[DFT-PBEsol] wurtzite aluminum nitride in P63mc, #186, +1.5% biaxial strain in (0001), no Poisson relaxation: computed electronic band gap = 3.75 eV [experimental value: unstrained AlN (2H, P63mc): band gap 6.2 eV (direct)]
[PBE+U] MgTiO3 (magnesium titanate) in Pm-3m, #221 (remark: without LO-TO splitting): highest optical phonon frequency at Γ = 621 cm⁻¹ [experimental value: MgTiO3 (R-3): highest zone-centre phonon 714 cm⁻¹ (powder, 293 K, Raman spectroscopy)]
[PBE+U] VNi2Mn3O8 in C2/m, #12: ΔE_f = -1.91 eV/atom
[SevenNet-l3i5 (machine-learned potential)] Ga2In3P3As2 in Imm2, #44, -0.5% biaxial strain parallel to (001): V/N = 25.1 A^3/atom
[DFT (r2SCAN)] YInO3 (yttrium indium oxide) in R32, #155: modulus of rigidity (Hill average) = 63.71 GPa, aggregate Young's modulus Y (VRH) = 168.9 GPa, elastic stiffness constant C11 = 272.1 GPa, elastic stiffness constant C12 = 140.5 GPa, elastic stiffness constant C13 = 112.6 GPa
[DFT (r2SCAN)] KVOF3 in C2/m: magnetization M = 0.00 μB per atom
[DFT-PBEsol] BAsO4 (boron arsenate) in P21, #4, 15 GPa: lattice parameter a = 4.178 Å, lattice constant b = 7.269 Å, unit-cell parameter c = 4.409 Å, ρ = 4.229 g/cm3, average nearest-neighbor distance ⟨d_NN⟩ = 1.484 Å, avg. NN distance at the As site (4 neighbors) = 1.691 Å [experimental value: BAsO4 (phase not stated) at ambient pressure: density 3.64 g/cm³ (tetragonal)]
[PBE+D3] BiSbTe3, sheet: conduction band minimum below the vacuum level = 4.43 eV
[PET-OMAD-S (machine-learned potential)] Mo3SSe4Te in Cm (remark: doubtful: it includes the strain energy of another functional's geometry): ΔE_f = -0.67 eV/atom
[DFT-PBE] TiHfSr2O6 in Fm-3m, #225, +2.4% biaxial strain in (111), no Poisson relaxation: average nearest-neighbor distance ⟨d_NN⟩ = 2.184 Å, shortest O nearest-neighbour distance = 2.005 Å, d_max from O to its first coordination shell = 2.098 Å
[PET-OMAD-S (machine-learned potential)] Mg4NAsCl2 in I-4m2, #119: lowest zone-center optical phonon frequency (negative if imaginary) = -176.8 cm⁻¹
[GFN1-xTB (tight binding)] SnTi3Se8, freestanding sheet, under an in-plane biaxial strain of -2%: energy difference ΔE with respect to the unstrained lattice = 4.259 meV atom⁻¹, mean in-plane stress (σ_xx + σ_yy)/2 (negative in compression) = -0.954 N/m
[DFT-PBE] SnGeSi2O8 in Immm, +3% shear strain between [001] and [100]: hole eff. mass (directional harmonic avg.) = 1.478 m_0, energy difference ΔE with respect to the unstrained lattice = 2.522 meV atom⁻¹, shear stress = 2.779 GPa
[hybrid DFT (HSE06)] Sn2Ge3Se3Te2 in R3m, #160, +2.4% [010] uniaxial strain, lateral dimensions fixed (remark: doubtful: the step to a band edge, which was taken from another method's bands, may not hold here): computed smallest valence-to-conduction band gap at the same k-point = 0.385 eV
[PBE+U] VCr3Li3O8 in C2/m, #12: maximum local spin moment = 2.920 Bohr magnetons
[DFT-PBEsol] Al2InScN4 in I-4, #82, uniaxial strain ∥ [001]: -1.2%: static relative permittivity = 10.9
[PET-OMat-S (machine-learned potential)] ordered Sn0.25Si0.75 in P3m1, #156: ΔE_f = 0.15 eV/atom
[HSE03] ordered In0.75Ga0.25S, freestanding sheet, under an in-plane biaxial strain of -0.5% (remark: doubtful): VBM depth below vacuum = 6.87 eV
[DFT-PBE] ordered Cd0.25Zn0.75O in Amm2, #38 (remark: doubtful: the gap is so narrow that the bands may be inverted): CBM effective mass = 0.06 m_0
[GW (G0W0@PBE)] zinc-blende CdS in F-43m: computed electronic band gap = 1.93 eV [experimental value: band gap 2.42 eV (sphalerite, 298 K)]
[HSEsol] Zn2BaCTe in P3m1, #156: computed electronic band gap = 0.71 eV
[DFT-PBEsol] Ga2InY3N6 in P3m1, #156: V/N = 15.3 A^3/atom
[PBE+D3(BJ)] BiSbSe2Te in C2/m, #12, uniaxial strain ∥ [001]: -1%: V/N = 28.9 A^3/atom
[DFT-PBEsol] CuCo in R-3m, #166: average DOS within approximately ±0.2 eV of the Fermi level = 0.981 states/eV per atom, mean Fermi speed = 3.419 10⁵ m/s, spin polarisation in the vicinity of the Fermi level = -64.80 %, maximum local spin moment = 1.541 Bohr magnetons, energy per atom referenced to the Cm structure = 5.62 meV atom⁻¹